According to DFT-PBEsol, TaAsSe [Immm, #71] has a heat of formation of -0.57 eV atom⁻¹.
Experiment gives CrLiSe2 (P-3m1) a = 3.654, c = 6.289 Å (300 K, neutron powder diffraction). According to DFT-PBEsol, CrLiSe2 [P-3m1, #164] has a unit cell dimension a of 3.650 Å, a unit-cell edge length c of 6.139 Å, a ρ of 5.083 g/cm3 and an average nearest-neighbor distance ⟨d_NN⟩ of 2.564 Å.
At the DFT-r2SCAN level, GaZn2AgO4 [I-42m, #121] shows a volume of 12.7 A^3/atom.
According to DFT-PBEsol, GaNi2Fe [P4/mmm, #123] has a volume of 11.3 A^3/atom.
At the DFT-PBEsol level, MnRhCoGe [F-43m] (+1% uniaxial strain along [111]) shows an orbital magnetic moment of the most magnetic element of 0.022 μB, a strain energy per atom of 1.015 meV atom⁻¹ and a uniaxial tensile stress (negative in compression) of 2.656 GPa.
At the DFT (LDA) level, C12H16CdN2S8 [C2/m, #12] (+1.6% biaxial strain in (010), no Poisson relaxation) shows a calculated E_g of 1.28 eV.
At the HSE06+D3(BJ) level, ZrSPo [Pnma, #62] shows a heat of formation of -1.31 eV atom⁻¹.
In the lab, AgGdS2 (P21) shows a volume of 22.65 Å³/atom (diffraction). At the DFT-PBEsol level, AgGdS2 [I4_1md, #109] shows a volume of 21.5 A^3/atom.
At the DFT-HSE06 level, ZrPdCoSi2 [F222, #22] (F222-type ordering) (remark: doubtful: it includes the strain energy of another functional's geometry) shows a heat of formation of -0.74 eV atom⁻¹.
According to DFT (LDA), Ga3AlS4Br4 [Cm, #8] (with the lattice vectors of AlGa3S4I4) (remark: doubtful) has a directionally averaged hole effective mass (harmonic mean) of 1.421 m₀.
According to DFT-HSE06, MoNb4Si3C8 [P3m1, #156] (-0.8% (0001) biaxial strain) has a density of states N(E) averaged over approximately E_F ± 0.4 eV of 0.334 states/eV per atom.
According to vdW-DF-cx, HgAg4As2 [R-3m] has a density of states N(E) averaged over approximately E_F ± 0.2 eV of 0.325 states/eV per atom.
According to HSE06+D3, C4H9NSe3 [P2_12_12_1, #19] has a volume of 13.6 A^3/atom.
According to PBEsol+DMFT, MoMn3Se4 [P-43m] (on the lattice of MoMn3Te4) has a largest screened d-shell local moment in the paramagnetic phase of 4.044 μB and a maximum equal-time d-shell moment of 4.121 μB.
According to DFT-PBEsol, ScY3La2S9 [P3m1, #156] has a volume of 23.0 A^3/atom.
At the DFT-r2SCAN level, VTiN2 [C2/m, #12] shows a unit cell dimension a of 9.727 Å, a lattice parameter b of 2.949 Å, a unit-cell edge length c of 5.191 Å, a ρ of 5.753 g/cm3, an average nearest-neighbor distance ⟨d_NN⟩ of 2.026 Å and a ∠(a, c) of the conventional cell of 100.4 °.